C16H6S6 (C2/c), at a pressure of 1 GPa | r2SCAN+D3(BJ) | orientationally averaged effective hole mass (harmonic average) 1.117 m_e
silver phosphide (Ag3P) (Pm-3m) | DFT (PBEsol) | atomic volume 26.3 Å3/atom
La2Sc2In2O (I4/mmm) | SevenNet-l3i5 (machine-learned potential) | minimum optical phonon frequency ω_min at the Γ point (imaginary modes negative) -95.45 1/cm
C2H3AuClN (P21/m) | r2SCAN+D3(BJ) | atomic volume 13.5 Å3/atom
CoNi5 (P4/mmm), +1.5% biaxial strain in the (001) plane, other dimensions held | HSE03 | total magnetic moment per atom 1.02 μB/atom
Ga2Al4As5P (P3m1) | GFN1-xTB (tight binding) | c44 24.34 GPa | Poisson's ratio (Voigt–Reuss–Hill average) 0.297 | Vickers hardness (empirical model) 4.588 GPa | isotropic aggregate VP 5.087 km/s | vt (polycrystal) 2.735 km/s | Debye characteristic temperature from elastic data 323.2 K
MoIr2Co (Cmcm), biaxially strained by +1.5% in the (001) plane, cell otherwise fixed | DFT (PBEsol) | density of states within about 0.2 eV of the Fermi energy 0.901 states/eV per atom | E_strained − E_unstrained 14.01 meV/atom | mean in-plane stress (negative in compression) 10.97 GPa
InNaO (Pmmm), at a pressure of 2.5 GPa | DFT-LDA | atomic volume 15.2 Å3/atom
YAuO2 (P6_3/mmc), uniaxial [11-20] strain of -3% | SCAN | electron effective mass m* 0.43 m_e
Cu3AgPb2Te6 (P1), uniaxial [001] strain of +1.5% | hybrid DFT (HSE06) | density of states within about 0.4 eV of the Fermi energy 0.196 states/eV per atom | E_strained − E_unstrained 1.077 meV/atom | stress along the uniaxial loading direction (positive for tension) 0.746 GPa
KH2PO3S (Cm) | DFT (r2SCAN) | atomic volume 14.2 Å3/atom [experimental value: volume = 14.40 Å³/atom (293 K, diffraction)]
Sr3Ta2O8 (R-3m) | mBJ | electron effective mass m* 0.52 m_e
Ta2Se3 (P2_1/m) | HISS | density of states within about 0.2 eV of the Fermi energy 0.238 states/eV per atom
Al2P4N3As3 (Amm2), constrained to the Al2B4N3As3 lattice | HSE06+D3(BJ) | computed band-gap energy 0.00 eV
BaAg2ZnSi (Imm2) | hybrid DFT (HSE06) | density of states within about 0.2 eV of the Fermi energy 0.275 states/eV per atom
HfPt2S2Se4 (P3m1) | r2SCAN+D3(BJ) | unit-cell edge length a 3.673 Å | c-axis length 16.79 Å | ρ_calc 8.029 g cm⁻³ | mean NN distance 2.508 Å
ordered Cd0.75Hg0.25Se (Pm), biaxially strained by -3.6% in the (100) plane | DFT-LDA | atomic volume 26.6 Å3/atom
Ga4Al3SbAs6 (R3m) | DFT-LDA | computed band-gap energy 0.00 eV
Al4Se4TeS (Pmm2), biaxially strained by +3% in the (100) plane | mBJ | orientationally averaged effective hole mass (harmonic average) 2.086 m_e
Y4AuAsSe2 (Imma) | DFT (r2SCAN) | atomic volume 24.8 Å3/atom
FeRuGa (P1) | DFT (PBEsol) | total magnetic moment per atom 0.66 μB/atom
calcium hexafluorotitanate (CaTiF6) (R-3) | DFT (r2SCAN) | strong-absorption edge at α = 10 × 10⁴ cm⁻¹ 5.744 eV | reflectance at 589 nm 4.679 % | 589 nm refractive index 1.552 | extinction coefficient k at 589 nm 0.000 | 193 nm refractive index 1.177 | extinction coefficient k at 193 nm 1.402
Ni7Cu2 (C2/m) | hybrid DFT (HSE06) (remark: doubtful: the cell isn't fully relaxed) | enthalpy of formation -0.02 eV atom⁻¹
Chevrel-phase Mo3Te4, biaxially strained by +1.6% in the (11-20) plane | DFT (r2SCAN) | E_strained − E_unstrained 1.959 meV/atom | mean in-plane stress (negative in compression) 0.806 GPa